DFT results

r²SCAN predicts that Nb5Ga2Sn (space group Fmmm) has a cell volume per atom of 17.6 Å^3/atom. r²SCAN gives calcite-type GaBO3 a cell volume per atom of 8.6 Å^3/atom. Experiment gives it a volume of 8.53 Å³/atom (100 K, diffraction). r²SCAN predicts that ScMnPt6 (space group P4/mmm) has a cell volume per atom of 15.4 Å^3/atom. r²SCAN+rVV10 predicts that CdVO3Cl (space group Pnma) has a cell volume per atom of 16.1 Å^3/atom. r²SCAN predicts that WPd4 (space group R-3m) has a cell volume per atom of 15.1 Å^3/atom. r²SCAN predicts that Cu24Sn3RuW4S32 (space group I-42m) has a cell volume per atom of 18.5 Å^3/atom. r²SCAN gives Fe9Co7 (space group Pm-3m) a cell volume per atom of 11.4 Å^3/atom. r²SCAN predicts that alpha-Mn3O4 has a cell volume per atom of 11.1 Å^3/atom. As measured, it has a volume of 11.21 Å³/atom (diffraction). r²SCAN predicts that MgPd8H6 (space group P-1) has a cell volume per atom of 10.3 Å^3/atom. r²SCAN+rVV10 gives La2AlTe (space group Cmcm) a cell volume per atom of 32.1 Å^3/atom. r²SCAN+rVV10 gives Ag2Al2TeSe3 (space group C2) a cell volume per atom of 25.7 Å^3/atom. r²SCAN gives VAl (space group Cmmm) (no spin) a cell volume per atom of 14.0 Å^3/atom. r²SCAN gives CaTaO2N (space group Pna21) a cell volume per atom of 12.3 Å^3/atom. r²SCAN gives Mg2ZnS3 (space group Cc) a cell volume per atom of 21.6 Å^3/atom. r²SCANh predicts that CaMg15C8 (space group F-43m) has a cell volume per atom of 13.7 Å^3/atom. r²SCAN predicts that omega-phase Zr has a cell volume per atom of 23.1 Å^3/atom. Experimentally, Zr (Im-3m) has a volume of 23.72 Å³/atom (diffraction). r²SCAN gives CaGeF6 (space group R-3) a cell volume per atom of 14.3 Å^3/atom. r²SCAN gives CaAg2 (space group Imma) a cell volume per atom of 23.0 Å^3/atom. Experiment gives CaAg2 (Imma) a volume of 23.05 Å³/atom (diffraction). r²SCAN+U+rVV10 predicts that KFeCl4 (space group Pnna) has a cell volume per atom of 27.9 Å^3/atom. Experimentally, KFeCl4 (P21) has a volume of 29.37 Å³/atom (293 K, diffraction). r²SCAN+rVV10 predicts that Cd2SeS (space group Pna21) has a cell volume per atom of 26.7 Å^3/atom. r²SCAN predicts that KRh2Ge2 (space group I4/mmm) has a cell volume per atom of 20.3 Å^3/atom. r²SCAN predicts that La12Ni6Pb (space group Im-3) has a cell volume per atom of 28.4 Å^3/atom. r²SCAN predicts that TbFeSi2 (space group P21/m) has a cell volume per atom of 16.3 Å^3/atom. HSE predicts that K2Zn2O3 (space group P21/c) has a cell volume per atom of 15.0 Å^3/atom.